Calculated properties

crystal; space group; system; theory; remark; atomic volume [Å³ per atom]; experiment
monoclinic NbTiO₄; Pc; -; MACE-MPA-0 (machine-learned potential); -; 10; -
orthorhombic LuNiAl₄; Cmcm; -; PBE; -; 17; -
cubic SrIr₂; Fd-3m; -; PBEsol; -; 19; -
tetragonal Sr₃Ti₂ZrO₉; P4/mmm; under an applied pressure of 4 GPa; rigid-ion Morse (force field); -; 13; -
W2N; P-31m; -1% biaxial strain in the (0001) plane; PBE; -; 12; -
tetragonal RuFe₂Pd; P4/mmm; ε_biax = +1.5% in the (100) plane; PBEsol; not the ground state; 13; -
trigonal GeSiCSn; P3m1; -2.4% [11-20] uniaxial strain; LDA; -; 17; -
cubic manganese (Mn); Fm-3m; under an applied pressure of 4 GPa; MEAM (force field); -; 12; Mn (I-43m) at ambient pressure: volume 12.20 Å³/atom (diffraction)
orthorhombic Ta₃Nb₂N₅; Amm2; -; LDA; -; 10; -
Sr2TiSnO6; C2/m; -; PBEsol; -; 13; -
Ba2HfZrO6; P4/mmm; -1.6% biaxial strain in the (110) plane; SCAN; -; 14; -
orthorhombic LaCo₅P₃; Cmcm; -; PBE; -; 13; -
Fe3AlO6; R3; -; PBE; -; 10; -
bronze-phase titanium dioxide; -; -1% [010] uniaxial strain; r2SCAN; -; 12; unstrained TiO2 (P42/mnm): volume 10.41 Å³/atom (diffraction)
trigonal InGa₃TeSe₃; P3m1; +1% [11-20] uniaxial strain; r²SCAN+D4; -; 27; -
monoclinic CrAlB₃; Cm; ε_biax = -3% in the (001) plane; PBE; -; 9; -
hexagonal Y₂MoN₂O₂; P-6m2; under an applied pressure of 2.5 GPa; PBE; -; 14; -
orthorhombic scandium niobate (ScNbO₄); Cmmm; ε_biax = -2.4% in the (010) plane; PBE; -; 12; -
zinc blende cadmium sulphide; -; under an applied pressure of 4 GPa; PBEsol; -; 23; CdS (F-43m) at ambient pressure: volume 24.81 Å³/atom (diffraction)
ZnSnN2; P-6m2; -; PBE+D3(BJ); -; 15; -
perovskite potassium magnesium hydride; -; ε_biax = -0.75% in the (001) plane; PBE; -; 13; unstrained KMgH3 (Pm-3m): volume 13.04 Å³/atom (diffraction)
PtNiGeSi; Pmn21; -; PBEsol; -; 14; -
orthorhombic Al₂B₂N₃Sb; Pmm2; -; PBE+D3; -; 15; -
Ge2SeTe; P4/mmm; at 0.5 GPa; LAK; -; 26; -
Ag2Cu3NiSn2; Pm; -; PBEsol; -; 15; -
trigonal Ge₇Sn; P3m1; -; PBEsol; -; 24; -
cubic SZO; Pm-3m; -; PBE; -; 15; SrZrO3 (Pnma): volume 13.79 Å³/atom (diffraction)
MoO3; Pm-3m; -; PBEsol; -; 14; MoO3 (Pnma): volume 12.68 Å³/atom (diffraction)
antifluorite rubidium sulfide; Fm-3m; -; r2SCAN; -; 39; volume 37.31 Å³/atom (diffraction)
orthorhombic W₂S₃Se; Imm2; -; GFN1-xTB (tight binding); doubtful: it relaxed to a cell whose proportions differ from the given one's by over 8%; 17; -
orthorhombic CoCu₂Al; Immm; -; PBEsol; -; 12; -
trigonal Hf₃Ti₃C₄; P3m1; under an applied pressure of 8 GPa; PBEsol; -; 13; -